formula & symmetry & measured & theory & remark & volume [Å³/atom] \\
\hline
monoclinic K$_4$Ge(P$_2$S$_6$)$_2$ & C2/c & volume = 25.91 Å³/atom (293 K, diffraction) & rev-vdW-DF2 & - & 25.4 \\
Tl2Cd2(SO4)3 & P213 & volume = 14.89 Å³/atom (295 K, diffraction) & SCAN & - & 14.7 \\
thenardite (Na$_2$SO$_4$) & Fddd & volume = 12.67 Å³/atom (diffraction) & r2SCANh & - & 12.4 \\
rock-salt NaCl & Fm-3m & volume = 22.19 Å³/atom (diffraction) & vdW-DF-cx & - & 22.6 \\
Co3Sn2S2 & R-3m & volume = 15.54 Å³/atom (diffraction) & PBEsol & - & 15.0 \\
β-KBiSe$_2$ & - & volume = 30.22 Å³/atom (298 K, diffraction) & r2SCAN & - & 30.5 \\
orthorhombic SbSBr & Pnma & volume = 26.01 Å³/atom (diffraction) & B3LYP & it relaxed far from the starting structure & 37.6 \\
tetragonal BiOCl & P4/nmm & volume = 18.49 Å³/atom (293 K, diffraction) & r2SCAN+rVV10 & - & 18.6 \\
marcasite FeTe$_2$ & - & volume = 21.44 Å³/atom (diffraction) & r2SCAN+D3 & - & 20.8 \\
orthorhombic ErBiW$_2$O$_9$ & Pnma & volume = 13.79 Å³/atom (293 K, diffraction) & r2SCAN+D4 & - & 13.5 \\
monoclinic OsGe$_2$ & C2/m & - & HSE06+D3 & - & 15.0 \\
orthorhombic VOCl & Pmmn & volume = 16.44 Å³/atom (diffraction) & optB88-vdW & - & 16.2 \\